r2SCAN+U run on Ni16AlSi7O32 (space group P-43m) finished: bulk modulus B_0 = 220 GPa
DFT (r2SCAN) run on Zn2PbBa4Ge3O14 (space group No. 4) finished: bulk modulus B_0 = 76 GPa
DFT (r2SCAN) run on TiSi2As2SeS (space group No. 62) finished: bulk modulus B_0 = 28 GPa
r2SCAN+rVV10 run on NaPO3NH3 (space group No. 148) finished: bulk modulus B_0 = 41 GPa
r2SCAN+U run on V3P2O8 (space group No. 14) finished: bulk modulus B_0 = 93 GPa
r2SCAN+rVV10 run on AlAsI4Br2 (space group P-1) finished: bulk modulus B_0 = 11 GPa
r2SCAN+rVV10 run on C6Cl6 (space group No. 14) finished: bulk modulus B_0 = 13 GPa [measured: bulk modulus 8.4 GPa (experimental value quoted from Vaidya and Kennedy 1971)]
DFT (r2SCAN) run on Al5C3N (space group P63mc) finished: bulk modulus B_0 = 176 GPa